Simulation summary

Calculations on a (0 0 1)-oriented surface of Th2CeO6 [Immm, No. 71] (17.5-Å-thick slab) with HSE yield a calculated bandgap energy of 3.3 eV. With GGA-PBEsol, we obtain for NbIrSi [Pnma] a V/N of 15 A^3/atom. In the lab, it shows a volume of 14.76 Å³/atom (diffraction). With rSCAN, we obtain for Cd2HgZnS4 [Amm2, No. 38] (remark: doubtful: it includes the strain energy of another functional's geometry) a mixing enthalpy with respect to Amm2 Cd3ZnS4 and Amm2 Hg3ZnS4 of 2.427 meV atom⁻¹. With RPBE+D3, we obtain for Te on the I site (TeI) in KI [Immm, No. 71] (12.5% Te doping, -2.25% biaxial strain in the (110) plane) a net spin magnetisation per cell of 1 μB and a largest atomic spin magnetic moment of 0.342 μB. Calculations on a (1 0 0)-oriented surface of SnPb2Ge3 [I-4m2, No. 119] (9.0-Å-thick slab) with GGA-PBE yield an E_vac − EF of 4.3 eV. With GGA-PBE, we obtain for a neutral Si vacancy (site 1 of 4) in Sn2Si4C5Ge [P3m1] (36-atom cell) a DOS near EF (about ±0.4 eV) of 0.115 states/eV per atom. With GGA-PBE, we obtain for a (0 1 0)-oriented surface of ZrTi3N4 [C2/m, No. 12] (6.1-Å-thick slab) (remark: doubtful: it includes the strain energy of another functional's geometry) a surface energy γ of 2.7 J m-2. With GGA-PBE, we obtain for a neutral Ga vacancy defect (VGa) in LaYAlGaO6 [R3, No. 146] (supercell of 40 atoms) a mean outward displacement of first-shell atoms from the defect site of 0.121 Å and a maximum displacement of a host atom from its unrelaxed position of 0.318 Å. Calculations on In on the Zn site (InZn) (site 2 of 2) in BeZn2S3 [P3m1, No. 156] (with 25% indium) with r²SCAN yield a length of lattice vector a of 3.701 Å, a unit-cell parameter c of 9.630 Å, an average bond length at the dopant site (4 nearest neighbors) of 2.659 Å and a ΔV_atom/V_atom of 6.667 %. With GGA-PBEsol, we obtain for the (11-20) surface of SnSi2Ge3 [P3m1] (8.1 Å film, hydrogen-capped) a film thickness t between the outermost non-hydrogen atom centers of 6.343 Å and a closest contact distance among atoms other than hydrogen of 2.345 Å. With GGA-PBE, we obtain for Mg2CdZnO4 [P3m1, No. 156] a length of lattice vector a of 3.364 Å and a unit-cell parameter c of 21.83 Å. Calculations on PtGe2 [Pnnm, No. 58] with GGA-PBEsol yield a DOS near EF (about ±0.4 eV) of 0.359 states/eV per atom. With GFN1-xTB (tight binding), we obtain for MoSeS [P-3m1, No. 164] (remark: doubtful: it relaxed to a cell whose proportions differ from the given one's by over 8%) a calculated max. energy gap near EF of 0.482 eV and a calculated gap between the highest occupied and lowest unoccupied levels of 0.482 eV. In experiments on MoSeS (P3m1), the optical gap is 1.68 eV (film, 1 layer, photoluminescence). With SCAN, we obtain for Ag on the Mg site (AgMg) in cubic Laves phase Mg2La (substituted fraction x = 1/16) a DOS near EF (about ±0.4 eV) of 0.881 states/eV per atom. Calculations on a (0 0 1)-oriented surface of Rh3Te4 [C2/m, No. 12] (11.8-Å-thick slab) with PW91 yield a DOS near EF (about ±0.2 eV) of 0.742 states/eV per atom. With r²SCAN, we obtain for a (110) thin film of CsCl (~8 Å thick, outermost Cs replaced by Tl) an ionisation energy of 6.3 eV. Calculations on a (0 1 0)-oriented surface of SnSiO4 [Pc, No. 7] (10.7-Å-thick slab) with HSE06@PBE yield a calculated bandgap energy of 4.5 eV. With PBE+D3(BJ), we obtain for InSb3Te6 [Cm, No. 8] an average spacing between adjacent layers of 9.889 Å. With GGA-PBE, we obtain for Sc substituting for Hf in HfTiSi4 [P-1] (1 in 6) a length of lattice vector a of 3.621 Å, a unit-cell parameter b of 7.231 Å, a unit-cell parameter c of 7.303 Å, an average bond length at the dopant site (10 nearest neighbors) of 2.749 Å and a ΔV_atom/V_atom of 0.133 %. With GGA-PBEsol, we obtain for S on the As site (SAs) (next to 3 Al and 1 Ga) in GaAl4As5 [Cm, No. 8] (substituted fraction x = 1/15) a substitution energy E_sub of 0.1 eV. Calculations on Al3In5Ga2As10 [Pm] with PET-OMAD-S+D3(BJ) (machine-learned potential) yield a bulk modulus of 64 GPa. With GGA-PBEsol, we obtain for a (11-20)-oriented surface of Si2CGe [P3m1, No. 156] (3.4-Å-thick slab) a DOS near EF (about ±0.2 eV) of 0.112 states/eV per atom. Calculations on GaAlAs2 [P3m1, No. 156] with GGA-PBEsol yield a length of lattice vector a of 4.010 Å and a unit-cell parameter c of 19.81 Å. Calculations on Pb substituting for Al (next to 6 Al and 6 Ti) in TiAl2 [I41/amd] (1 in 16) with r²SCAN (remark: doubtful: it includes the strain energy of another functional's geometry) yield a substitution energy E_sub of 1.7 eV.